crystal & space group & system & theory & remark & result & experiment \\
\hline
Mo$_2$C & P$\bar{3}$1m & - & DFT (LDA) & - & theoretical band gap 0.0 eV & Mo2C (hexagonal, L'3 type, P63/mmc): band gap 0 eV (a metal, no gap) \\
Pb2Zn3S4Se & R3m & - & TM & doubtful: it includes the strain energy of another functional's geometry & formation energy -0.5 eV/atom & - \\
PtNi$_3$Ge$_2$ & P3m1 & - & DFT-PBEsol & - & density of states within about 0.4 eV of the Fermi level 0.525 states/eV per atom & - \\
CsK2Ag3C6 & C2/m & - & vdW-DF & - & hole mass (harmonic mean over directions) 1.136 m_e & - \\
LaMnNP & P4/nmm & no spin & TM & - & density of states within about 0.4 eV of the Fermi level 0.612 states/eV per atom & - \\
Pb4Hg2Se5Te & P-3m1 & - & hybrid DFT (HSE06) & - & lowest optical phonon at the zone centre (negative if imaginary) -43.47 cm⁻¹ & - \\
Mn$_2$PtPdNi$_2$ & P4/mmm & - & DFT-PBEsol & - & density of states within about 0.2 eV of the Fermi level 1.042 states/eV per atom; spin polarisation near the Fermi level -18.39 %; shear modulus (Hill average) 64.95 GPa; Young's modulus (Hill average) 174.1 GPa; elastic constant C11 277.6 GPa; elastic constant C12 112.7 GPa & - \\
Sc$_4$AgNi$_2$Cd & R$\bar{3}$m & - & r2SCAN+rVV10 & - & formation energy -0.3 eV/atom & - \\
SbGaN$_2$ & R$\bar{3}$m & - & DFT (r2SCAN) & - & lowest optical phonon at the zone centre (negative if imaginary) -245.6 cm⁻¹ & - \\
Mo$_6$MnFeAl$_4$C$_4$ & Cm & +0.8% uniaxial strain along [010] & DFT-PBEsol & - & theoretical band gap 0.0 eV & - \\
BaMgAl$_3$ & I$\bar{4}$m2 & - & DFT (r2SCAN) & - & density of states within about 0.2 eV of the Fermi level 0.343 states/eV per atom; shear modulus (Hill average) 36.15 GPa; Young's modulus (Hill average) 86.76 GPa; elastic constant C11 83.82 GPa; elastic constant C12 27.38 GPa; elastic constant C13 31.02 GPa & - \\
ZrMo$_2$Mn & F$\bar{4}$3m & - & AM05 & - & density of states within about 0.2 eV of the Fermi level 0.762 states/eV per atom; mean Fermi velocity 4.108 10⁵ m/s & - \\
C$_{13}$H$_{17}$F$_2$N$_5$O$_2$Pt & P$\bar{1}$ & - & SevenNet-0+D3(BJ) (machine-learned potential) & doubtful: it relaxed to a cell whose proportions differ from the given one's by over 8% & shear modulus (Hill average) 4.52 GPa; Young's modulus (Hill average) 12.14 GPa; Poisson's ratio (Hill average) 0.343 & - \\
YAlO$_2$S & P4mm & -3.6% biaxial strain in the (001) plane & PBE0 & - & theoretical band gap 5.3 eV & - \\
ordered Cd$_{0.5}$Hg$_{0.5}$S$_{0.5}$Se$_{0.5}$ & R3m & - & Stillinger-Weber (force field) & - & elastic constant C44 25.11 GPa; Poisson's ratio (Hill average) 0.295; longitudinal speed of sound in a polycrystal 3.797 km/s; transverse speed of sound in a polycrystal 2.046 km/s; elastic Debye temperature 228.5 K & - \\
RuAl2 & I4/mmm & +1% uniaxial strain along [001] & revTPSS & - & volume 14 Å³/atom & - \\
Ti$_3$Ru$_5$ & P4/mmm & - & DFT-PBEsol & - & bulk modulus 247 GPa & - \\
ordered Cd$_{0.75}$Hg$_{0.25}$S & Amm2 & +0.75% biaxial strain in the (010) plane & DFT (LDA) & - & hole mass (harmonic mean over directions) 0.334 m_e; energy relative to the unstrained cell 0.699 meV/atom; mean in-plane stress, positive in tension 0.596 GPa & - \\
AsCl$_3$ & R$\bar{3}$ & at 6 GPa & r2SCAN+D3(BJ) & - & lowest optical phonon at the zone centre (negative if imaginary) 86.97 cm⁻¹ & - \\
Ta$_3$MoN$_2$ & P$\bar{3}$m1 & P-3m1 order with 25% unlike pairs & revTPSS & doubtful: it includes the strain energy of another functional's geometry & formation energy -0.6 eV/atom & - \\
Na3LiS4 & Amm2 & - & DFT-PBEsol & without LO-TO splitting & highest zone-center phonon frequency 476 cm-1 & - \\
Cu3Au-type NbIr$_3$ & - & - & PET-OMat-S (machine-learned potential) & - & volume 15 Å³/atom & volume 14.72 Å³/atom (diffraction) \\
PtCu$_5$Al$_4$ & P3m1 & -2.4% biaxial strain in the (0001) plane & DFT-PBEsol & - & volume 13 Å³/atom & - \\
TaWIr$_6$ & P$\bar{6}$m2 & +2% biaxial strain in the (0001) plane & hybrid DFT (HSE06) & - & density of states within about 0.2 eV of the Fermi level 0.299 states/eV per atom & - \\
BeCN$_2$ & I$\bar{4}$2d & -0.75% biaxial strain in the (001) plane & WC & - & theoretical band gap 4.4 eV & - \\
NiSbSn & R-3m & - & rSCAN & - & density of states within about 0.2 eV of the Fermi level 0.484 states/eV per atom & - \\
Co$_3$PtNi$_2$ & P2/m & - & r2SCAN+rVV10 & - & volume 12 Å³/atom & - \\
Hg2Cd3Se4Te & Imm2 & - & MACE-MPA-0 (machine-learned potential) & - & volume 32 Å³/atom & - \\
β1-K2UF6 & - & - & DFT (r2SCAN) & - & largest spin moment on one atom 1.699 μB & - \\
PdS$_2$Br$_6$ & P$\bar{1}$ & on the lattice of PdS2Cl6 & rev-vdW-DF2 & - & theoretical band gap 1.0 eV & - \\
Mn$_4$Co$_8$SnPb$_3$ & Pm$\bar{3}$m & +1.6% uniaxial strain along [001] & MACE-MPA-0 (machine-learned potential) & - & volume 14 Å³/atom & - \\
MnGe$_2$SeTe$_2$ & Immm & - & PET-OMat-S (machine-learned potential) & not the ground state & shear modulus (Hill average) 27.81 GPa; Young's modulus (Hill average) 70.48 GPa; Poisson's ratio (Hill average) 0.267; longitudinal speed of sound in a polycrystal 3.845 km/s; transverse speed of sound in a polycrystal 2.168 km/s; elastic Debye temperature 245.6 K & - \\